Within MACE-MPA-0 (machine-learned potential), Be2Cr (space group P63/mmc) (-0.8% biaxial strain in the (10-10) plane) is found to have a total energy per atom referenced to zero strain of 1.247 meV atom⁻¹ and an average in-plane normal stress (+ tensile, − compressive) of -2.844 GPa.
PtCo2NiSi8 (space group P4/mmm) (at 4 GPa) was studied in LAK, where its DOS near E_F (about ±0.4 eV) equals 0.193 states/eV per atom.
ZnHgSeTe (space group No. 160) was studied in PBEsol, where its Hill-averaged shear modulus G_H equals 18.79 GPa, its Hill-averaged Young's modulus equals 50.19 GPa, its C11 equals 80.08 GPa, its C12 equals 37.41 GPa, its C13 equals 33.64 GPa and its C33 equals 88.81 GPa.
Within LDA, Sn3Si7 (space group No. 160) ((0001)-plane biaxial strain: -1.6%) (remark: doubtful: the gap is so narrow that the bands may be crossed or inverted) is found to have a calculated band gap of 0.02 eV.
Within LAK, VO2 (space group Fm-3m) (at 6 GPa) is found to have a V/N of 8.8 Å^3/atom. Experimentally, VO2 (P21/c) at ambient pressure has a volume of 9.84 Å³/atom (diffraction).
Within LDA, CuRu2 (space group No. 140) (remark: doubtful: it includes the strain energy of another functional's geometry) is found to have an E_f of 0.48 eV atom⁻¹.
zinc tin nitride (ZnSnN2) (space group No. 14) was studied in LAK, where its harmonic average of the effective mass of holes over crystal directions equals 0.306 mₑ.
Within PET-OMAD-S (machine-learned potential), CsCl-type RuSi (space group Pm-3m) is found to have an incompressibility of 250 GPa.
NiO (space group Fm-3m) (+2.4% biaxial strain in the (001) plane, other dimensions held) was studied in PBE+U (remark: not the ground state; doubtful), where its largest local spin magnetic moment μ_spin equals 1.816 μB. In the lab, unstrained NiO (Fm-3m) shows an ordered moment of 1.81 μB (for Ni, neutron diffraction).
Within B3LYP, SnSiC2 (space group No. 186) (-1.5% [0001] uniaxial strain, lateral dimensions fixed) is found to have a calculated direct band gap of 3.694 eV.
Within revPBE, a freestanding sheet of InYTe2Cl2 (both in-plane lattice constants changed by +1.2%) (remark: doubtful) is found to have a conduction band minimum below the vacuum level of 3.88 eV.
VAgF4 (space group No. 15) was studied in PBE+U, where its a-axis lattice constant equals 12.76 Å, its lattice constant b equals 5.201 Å, its c equals 5.645 Å and its ∠(a, c) of the conventional cell equals 97.70 degrees.
dibarium silicide (Ba2Si) (space group No. 62) was studied in SevenNet-0+D3(BJ) (machine-learned potential) (remark: doubtful: it relaxed to a cell whose proportions differ from the given one's by over 8%), where its V/N equals 37.5 Å^3/atom.
Cu3PS4 (space group Pm) was studied in PET-OMAD-S (machine-learned potential), where its E_f equals -0.22 eV atom⁻¹.
Within PBEsol, SnCuNi2 (space group No. 216) is found to have a V/N of 12.9 Å^3/atom. In the lab, SnCuNi2 (Fm-3m) shows a volume of 13.05 Å³/atom (diffraction).
Within PET-MAD-S 1.6 (machine-learned potential), cubic strontium zirconate (space group No. 221) (at a pressure of 6 GPa) (remark: without LO-TO splitting) is found to have a maximum zone-center phonon frequency (no LO-TO splitting) of 609 1/cm.